Simulation summary

WC-type molybdenum mononitride(112̄0) [P6̄m2], d_slab = 4.3 Å by r2SCAN => work function Φ 4.07 eV; vs expt.: MoN (phase not stated): work function = 5.33 eV (capacitor top electrode material)
GaAl2AsSb2 [Imm2], (010) surface, 6.4 Å film by PBEsol => surface energy 0.71 J/m^2
InAl2BP4 [P3m1], (11-20) surface, 3.8 Å film by r2SCAN => surface energy 0.42 J/m^2
AuCsO(100) [Cmcm], d_slab = 11.6 Å by HSE06@PBE => electron affinity χ 1.36 eV
BiSbS₃ [Cm] by PBE+D3(BJ) => a 14.30 Å, unit-cell parameter b 3.843 Å, c-axis lattice parameter 8.810 Å
tetragonal hafnia(100), d_slab = 7.2 Å by rev-vdW-DF2 => electron affinity χ 2.51 eV; vs expt.: HfO2 (phase not stated): electron affinity = 2.7 eV
CdTiPAs [R3m] by PBEsol => a 4.206 Å, c-axis lattice parameter 18.95 Å
ZnAl [R-3m] by PBE => a 2.868 Å, c-axis lattice parameter 13.34 Å, density 4.840 g/cc, mean nearest-neighbor separation 2.773 Å, shortest nearest-neighbor distance 2.773 Å
PdNiGe₂(100) [Pmn2₁], d_slab = 7.1 Å by PBE => work function Φ 4.47 eV
Zn₂SrSi₂ [Imm2] by PBEsol => density of states within about 0.2 eV of the Fermi energy 0.235 states/eV per atom
Ru₂GeSi(001) [P2₁], d_slab = 9.7 Å by HSE06 => theoretical bandgap energy 0.41 eV; vs expt.: bulk RuSi0.5Ge0.5 (alloy, P213): band gap = 0.2 eV (electrical transport)
Y2Sc2InN5 [I4/mmm] by PET-MAD-S 1.6 (machine-learned potential) => mean atomic volume 13.0 A^3/atom
InTe (indium monotelluride) [R3m], two-dimensional (2D) nanosheet, number of layers: 2 by PBE0@PBE => electron affinity χ 3.56 eV
SnSeS [Imma] by PBEsol => a 7.396 Å, unit-cell parameter b 7.633 Å, c-axis lattice parameter 10.53 Å, density 5.132 g/cc, mean nearest-neighbor separation 2.623 Å, shortest nearest-neighbor distance 2.585 Å
MoNbC₂ [P3̄m1] by LDA => density of states within about 0.4 eV of the Fermi energy 0.617 states/eV per atom
Zn₃Be₂S₂Te₃ [Cm] by PET-MAD-S 1.6 (machine-learned potential) => mean atomic volume 22.6 A^3/atom